First-principles data

Formula	Space group	Case	Theory	Remark	Result	lab value
Cs4HFBr2	P2/m	-	EV93	-	conduction-band effective mass 0.70 mₑ	-
monoclinic Al1 In2 P1 Sb2	Cm	at 2 GPa	r2SCAN	-	minimum optical phonon frequency ω_min at the Γ point (imaginary modes negative) 48.83 cm^-1	-
cubic Al4 Sc1 Y1	F-43m	-	r2SCAN	-	ΔE_f -0.6 eV atom⁻¹	-
monoclinic Al4 N3 P1	Pm	-	LDA	-	volume 12 Å³/atom	-
Ti2SnS5Te	P1	-	r2SCAN+D3(BJ)	doubtful: the gap is so narrow that the bands may be crossed or inverted	calculated direct gap E_g,dir 0.660 eV	-
KNaSe	F-43m	-	PBEsol	-	K_0 21 GPa	-
ThSeF2	Pmmn	on the lattice of ThSF2	r2SCAN	without LO-TO splitting	highest Γ-point phonon frequency 424 cm^-1	-
orthorhombic N1 O1 P1	I212121	-	r2SCAN	-	cell length a 4.441 Å; lattice parameter b 4.770 Å; c 7.015 Å; density ρ 2.726 g/cm3; average nearest-neighbor distance 1.569 Å; shortest O–X distance (X in the first shell) 1.592 Å	-
orthorhombic Ag1 Fr1 O2	Cmcm	-	PBEsol+U	-	volume 25 Å³/atom	-
tetragonal Al3 Rh4 Ti1	I4/mmm	-	r2SCAN	without LO-TO splitting	highest Γ-point phonon frequency 375 cm^-1	-
monoclinic Fe3 Ni5	P2/m	-	HISS	doubtful: it relaxed to a cell whose proportions differ from the given one's by over 8%	magnetic moment per atom 1.7 μB/atom	-
tetragonal Mo2 Nb1 Ru1	P4/mmm	-	r2SCAN	-	D(E) averaged from about 0.2 eV below to about 0.2 eV above E_F 1.004 states/eV per atom; ⟨v_F⟩ 3.941 10⁵ m/s; orientationally averaged unscreened plasma frequency 5.853 eV; Drude plasma frequency for light polarized in the basal plane 5.682 eV; intraband plasma energy for polarisation parallel to the c axis 6.181 eV; direction-averaged resistivity scaling figure of merit (ρ_0λ) 7.108 10⁻¹⁶ Ω m²	-
tetragonal Ge1 Mg2 Pt4 Zr1	P4/mmm	-	r2SCAN	-	D(E) averaged from about 0.2 eV below to about 0.2 eV above E_F 0.549 states/eV per atom	-
anti-ThCr2Si2-type Gd2BiO2	-	uniaxial [001] strain of +0.5%	PBEsol	-	magnetic moment per atom 2.8 μB/atom	-
tetragonal Cu1 In5 Y1	P4/mmm	-	LDA	-	volume 22 Å³/atom	-
c-BP	-	uniaxial [001] strain of -1.6%	HSE06	without LO-TO splitting	highest Γ-point phonon frequency 851 cm^-1	unstrained BP (zinc blende, F-43m): highest zone-centre phonon = 794 cm⁻¹ (300 K, Raman scattering)
hexagonal Ge1 Nb1	P63/mmc	at the lattice parameters of HfGe	r2SCAN	-	average nearest-neighbor distance 2.712 Å; mean bond length between the Nb site and its 6 nearest neighbours 2.712 Å	-
TiNbRu2	P4/mmm	-	HSE06	-	elastic Debye temperature θ_D 456.6 K	-
orthorhombic Cu1 O8 Pt1 Ru2	Immm	(100) biaxial strain, ε = -0.5%	LDA	-	D(E) averaged from about 0.4 eV below to about 0.4 eV above E_F 0.637 states/eV per atom	-
orthorhombic Al1 As1 B1 Sb1	Pmm2	-	PBEsol+SOC	-	D(E) averaged from about 0.2 eV below to about 0.2 eV above E_F 0.061 states/eV per atom	-
B-type Y2O3	-	[100] axis strained by +2.25%, remaining dimensions unchanged	PBEsol	without LO-TO splitting	highest Γ-point phonon frequency 588 cm^-1	unstrained Y2O3 (Ia-3): highest zone-centre phonon = 592 cm⁻¹ (powder, Raman)
rhombohedral Ac1 Cs1 Se1 Te1	R3m	-	PBEsol	-	volume 41 Å³/atom	-
orthorhombic Al1 Ga2 In3 P6	C222	-	evGW0@r2SCAN	-	calculated direct gap E_g,dir 2.112 eV	-
rhombohedral Al5 As2 Bi1 P2	R3m	-	r2SCAN-L	-	volume 23 Å³/atom	-